HSE06 hybrid DFT gives substitutional Pd on the Ag site (Pd_{Ag}) (12-fold site) in SrAg5Al7 (space group Imm2) (10% Pd) a density of states within about 0.4 eV of the Fermi level of 0.232 states/eV per atom.

r2SCAN+rVV10 gives Ba substituting for Sr in SrCuBi (space group P4/nmm) (25% Ba) a density of states within about 0.4 eV of the Fermi level of 0.099 states/eV per atom.

r2SCAN meta-GGA predicts that a neutral Mg vacancy (14-fold site) in Mg4Rh2AuCu (space group R-3m) (32-atom cell) has a density of states within about 0.4 eV of the Fermi level of 0.349 states/eV per atom.

optB86b-vdW gives LaAg2AlIn (space group P4/mmm) a density of states within about 0.4 eV of the Fermi level of 0.649 states/eV per atom.

HISS gives substitutional Bi on the Ta site (Bi_{Ta}) in Ba3Ta4O12 (space group Im-3m) (1 in 8) a density of states within about 0.4 eV of the Fermi level of 0.078 states/eV per atom.

Measurements on Ni3Al (Pm-3m) find an ordered moment of 0.075 μB (cubic Cu3Au type (L1_2), for Ni, magnetisation). optB88-vdW gives γ′-Ni3Al (space group Pm-3m) a density of states within about 0.4 eV of the Fermi level of 0.924 states/eV per atom and a largest spin moment on one atom of 0.247 μB.

r2SCAN meta-GGA gives Hf6RuGa2 (space group P-62m) a density of states within about 0.4 eV of the Fermi level of 0.900 states/eV per atom.

DFT (PBEsol) predicts that substitutional P on the C site (P_{C}) (next to 4 Sn) in Sn2Si2CGe3 (space group Cmm2) (25% P) has a density of states within about 0.4 eV of the Fermi level of 0.114 states/eV per atom.

HSE06 hybrid DFT gives a neutral vacancy on the Rh sublattice (V_{Rh}) in RhZnSb (space group F-43m) (24-atom cell) a density of states within about 0.4 eV of the Fermi level of 0.452 states/eV per atom.

HSE06 hybrid DFT predicts that a neutral H interstitial in Nb3Pd (space group Pm-3n) (32-atom cell) has a density of states within about 0.4 eV of the Fermi level of 0.815 states/eV per atom.

AM05 predicts that MgPtTe (space group F-43m) has a density of states within about 0.4 eV of the Fermi level of 0.181 states/eV per atom.

r2SCAN+rVV10 gives NiCu2Zn3 (space group P-3m1) a density of states within about 0.4 eV of the Fermi level of 0.349 states/eV per atom.

HSE06 hybrid DFT gives Ti substituting for Sc (site 2 of 2) in Sc6SiSe3S2 (space group C2/m) (1 in 18) a density of states within about 0.4 eV of the Fermi level of 0.357 states/eV per atom.

LDA+SOC gives a neutral vacancy on the W sublattice (v_{W}) (site 1 of 3) in VW3Se8 (space group Pmm2) (24-atom cell) a density of states within about 0.4 eV of the Fermi level of 0.384 states/eV per atom.

MS-B86bl predicts that Ga substituting for Ge in Sc4Ir7Ge6 (space group Im-3m) (1 in 12) has a density of states within about 0.4 eV of the Fermi level of 0.407 states/eV per atom.

DFT (PBEsol) gives La4AgZn2Al (space group R-3m) a density of states within about 0.4 eV of the Fermi level of 0.923 states/eV per atom.

HISS predicts that a neutral Ga-on-Ru antisite in Ru2PtGa3 (space group P4/mmm) (24-atom cell) has a density of states within about 0.4 eV of the Fermi level of 0.180 states/eV per atom.

DFT (PBEsol) gives a neutral vacancy on the Ti sublattice (V_{Ti}) (next to 8 Ti) in Ti3Ag2 (space group I4/mmm) (25-atom cell) a density of states within about 0.4 eV of the Fermi level of 0.971 states/eV per atom.

DFT-LDA predicts that HfTa5Ir10 (space group P2/m) has a density of states within about 0.4 eV of the Fermi level of 0.619 states/eV per atom.

r2SCAN meta-GGA predicts that Pd3Cu4 (space group R-3) (remark: doubtful: the average over energy may be far from the value at the Fermi level itself, and can even change the other way) has a density of states within about 0.4 eV of the Fermi level of 0.516 states/eV per atom.

HSE06+D3(BJ) gives a neutral vacancy on the Zr sublattice (V_{Zr}) (site 3 of 3) in Zr3S4Te2 (space group P3m1) (36-atom cell) (remark: doubtful: the cell, or its vacuum, may be too small for this result) a density of states within about 0.4 eV of the Fermi level of 0.149 states/eV per atom.

HSE06 hybrid DFT predicts that YLuNi2In4 (space group Amm2) has a density of states within about 0.4 eV of the Fermi level of 0.331 states/eV per atom, a highest zone-centre vibration of the computed cell of 198.5 cm⁻¹ and an energy of mixing from YNiIn2 and LuNiIn2 in the Cmcm structure of -0.248 meV/atom.

DFT (PBEsol) gives substitutional Cu on the Au site (Cu_{Au}) in Mg4La2PdAu (space group Amm2) (1 in 4) a density of states within about 0.4 eV of the Fermi level of 0.615 states/eV per atom.

DFT-LDA gives A15 Mo3Ge (space group Pm-3n) a density of states within about 0.4 eV of the Fermi level of 0.509 states/eV per atom.